First-principles data

| crystal | space group | case | functional | remark | result | expt. |
|---|---|---|---|---|---|---|
| TiSn₂SSe₅ | No. 156 | neutral Ti vacancy, 36-atom simulation cell | r²SCAN+rVV10 | doubtful: the moment doesn't fit the electron count, so bands are partly filled on this k-mesh | total spin magnetic moment of the cell 0.667 μB; maximum site-projected spin moment 0.091 μB | - |
| CdGeN₂ | No. 156 | - | MACE-MPA-0 (machine-learned potential) | - | elastic stiffness coefficient c44 29.72 GPa | - |
| roquesite (CuInS₂) | - | (110) facet, 7.8 Å thick film | PET-OMAD-S (machine-learned potential) | - | γ_surf 0.46 J m-2 | - |
| NbTe4 | P4/mcc | - | r²SCAN | - | volume per atom 30.0 Å³/atom | volume 28.88 Å³/atom (diffraction) |
| In₃P₂As | No. 156 | (11-20) facet, 4.2 Å thick film | HSE06@PBE | - | ionization energy 5.64 eV | - |
| SnSeS | - | film with its surfaces parallel to the (110) planes, ~8 Å thick ({100} of the parent cubic lattice) | PBEsol+D3(BJ) | - | electron affinity 5.14 eV | - |
| MnWSi₂ | No. 38 | (010) facet, 9.0 Å thick film | GGA-PBE | doubtful | electron work function 4.56 eV | - |
| SnGeSi₁₀ | No. 6 | - | GGA-PBEsol | - | mass per unit volume 3.071 g cm⁻³; mean nearest-neighbour (NN) spacing 2.371 Å; lattice constant a 6.788 Å; lattice constant b 3.917 Å; c 9.601 Å; lattice parameter β (conventional cell) 90.06 degrees | - |
| W₂MoPtTe₈ | No. 6 | - | r²SCAN | - | density of electronic states g(E) within roughly 0.4 eV on either side of the Fermi level 0.435 states/eV per atom | - |
| Ni2HgSi | P4/mmm | - | SevenNet-l3i5 (machine-learned potential) | - | volume per atom 13.5 Å³/atom | - |
| hexagonal Na₃P | - | P-site Ge, 1 out of 6 | GGA-PBE | doubtful: it includes the strain energy of another functional's geometry | ΔE_sub 1.62 eV | - |
| C40 VSi₂ | - | (0001) facet, 6.4 Å thick film | LDA | doubtful | electron work function 4.40 eV | VSi2 (P6222): work function 3.2 eV (298 K) |